Within PET-OMAD-S (machine-learned potential), cubic germanium monosulfide (Fm-3m) (at 15 GPa) (remark: without LO-TO splitting) is found to have a highest zone-center phonon of 153 cm-1.
Within SevenNet-l3i5+D3(BJ) (machine-learned potential), Sr2ScNbO6 (P4/mmm) (remark: without LO-TO splitting) is found to have a highest zone-center phonon of 777 cm-1.
Within EAM (force field), intermetallic CuAl3 (P4/mmm) (remark: without LO-TO splitting) is found to have a highest zone-center phonon of 289 cm-1.
Al3As2Sb (Imm2) was studied in PBEsol (remark: without LO-TO splitting), where its highest zone-center phonon equals 350 cm-1.
BeZnO2 (beryllium zinc oxide) (P3m1) (+1.5% biaxial strain in the (0001) plane) was studied in PBE (remark: without LO-TO splitting), where its highest zone-center phonon equals 817 cm-1.
Within PBE+D3(BJ), WMoS4 (tungsten molybdenum sulfide) (Pm) (+0.75% biaxial strain in the (001) plane) (remark: without LO-TO splitting) is found to have a highest zone-center phonon of 448 cm-1.
CdZnSSe (P3m1) (-0.5% biaxial strain in the (0001) plane) was studied in PBE (remark: without LO-TO splitting), where its highest zone-center phonon equals 282 cm-1.
Within MACE-MPA-0 (machine-learned potential), SrCaRu2O6 (strontium calcium ruthenium oxide) (Amm2) (remark: without LO-TO splitting) is found to have a highest zone-center phonon of 552 cm-1.
intermetallic Ti4TaGa4Al (C2/m) was studied in SevenNet-l3i5 (machine-learned potential) (remark: without LO-TO splitting), where its highest zone-center phonon equals 311 cm-1.
Within SevenNet-0 (machine-learned potential), SrAl2HfO6 (R32) (remark: without LO-TO splitting) is found to have a highest zone-center phonon of 788 cm-1.
A 2D slab of WMoTe4 (tungsten molybdenum telluride) (-1.6% biaxial strain in its plane) was studied in PET-OMat-S (machine-learned potential) (remark: without LO-TO splitting), where its highest zone-center phonon equals 283 cm-1.
Within MACE-MPA-0 (machine-learned potential), WMoCSi (P3m1) (remark: without LO-TO splitting) is found to have a highest zone-center phonon of 505 cm-1.
PrB6 (praseodymium hexaboride) (Pm-3m) was studied in PBEsol (remark: not the ground state; without LO-TO splitting), where its highest zone-center phonon equals 1323 cm-1.
PbSi7C8 (P3m1) was studied in PBEsol (remark: without LO-TO splitting), where its highest zone-center phonon equals 934 cm-1.
Li9Si4 (lithium silicide) (P63/mmc) was studied in MACE-MPA-0 (machine-learned potential) (remark: without LO-TO splitting), where its highest zone-center phonon equals 477 cm-1.
TlNaI2 (thallium sodium iodide) (P4/mmm) (on the lattice of TlInI2) was studied in PBEsol (remark: without LO-TO splitting), where its highest zone-center phonon equals 103 cm-1.
GeZrO4 (Cmmm) was studied in LDA (remark: without LO-TO splitting), where its highest zone-center phonon equals 807 cm-1. Experiment gives GeZrO4 (I41/a) a highest zone-centre phonon of 802 cm⁻¹ (powder, Raman spectroscopy).
Within MACE-MPA-0 (machine-learned potential), intermetallic FeCoPdNi (Pmmm) (remark: without LO-TO splitting) is found to have a highest zone-center phonon of 235 cm-1.
Within LDA, vacancy-ordered double perovskite Cs2SnCl6 (Fm-3m) (remark: without LO-TO splitting) is found to have a highest zone-center phonon of 302 cm-1. Measurements on Cs2SnCl6 (Fm-3m) find a highest zone-centre phonon of 308 cm⁻¹ (vacancy-ordered double perovskite, powder, Raman spectroscopy).
Within GFN1-xTB (tight binding), B4NPAs2 (P-42m) (remark: without LO-TO splitting) is found to have a highest zone-center phonon of 815 cm-1.
A 2D slab of NbS2 (niobium disulfide) was studied in GFN1-xTB (tight binding) (remark: without LO-TO splitting), where its highest zone-center phonon equals 348 cm-1.
InVO4 (indium vanadate) (I41/a) (on the lattice of YVO4) was studied in PBEsol (remark: without LO-TO splitting), where its highest zone-center phonon equals 776 cm-1. Experimentally, unstrained InVO4 (Cmcm) has a highest zone-centre phonon of 918 cm⁻¹ (Raman).
TiMoN2 (titanium molybdenum nitride) (P63/mmc) was studied in PET-OMAD-S (machine-learned potential) (remark: without LO-TO splitting), where its highest zone-center phonon equals 589 cm-1.
Within MACE-MPA-0 (machine-learned potential), Mg2Sb3AsO12 (Cmm2) (remark: without LO-TO splitting) is found to have a highest zone-center phonon of 764 cm-1.
Zr3Sn3N8 (zirconium tin nitride) (R3) was studied in PET-OMat-S (machine-learned potential) (remark: without LO-TO splitting), where its highest zone-center phonon equals 741 cm-1.
Within PBE, intermetallic IrSn2 (Fm-3m) (at 2 GPa) (remark: without LO-TO splitting) is found to have a highest zone-center phonon of 148 cm-1.
AlBN2 (P3m1) (+4.5% biaxial strain in the (0001) plane, other dimensions held) was studied in PBEsol (remark: without LO-TO splitting), where its highest zone-center phonon equals 987 cm-1.
Within PET-OMAD-S (machine-learned potential), B2Te5 (I4/m) (remark: without LO-TO splitting) is found to have a highest zone-center phonon of 629 cm-1.
Within PBE+D3(BJ), intermetallic Sn2Cu (Fm-3m) (remark: without LO-TO splitting) is found to have a highest zone-center phonon of 136 cm-1.
Within r2SCAN, CsCl-type cobalt aluminide (remark: without LO-TO splitting) is found to have a highest zone-center phonon of 350 cm-1.
intermetallic Ta6PtAl (Pm-3) was studied in MACE-MPA-0 (machine-learned potential) (remark: without LO-TO splitting), where its highest zone-center phonon equals 167 cm-1.
SnSSe (P63mc) (-0.75% biaxial strain in the (0001) plane) was studied in PBE+D3(BJ) (remark: without LO-TO splitting), where its highest zone-center phonon equals 323 cm-1.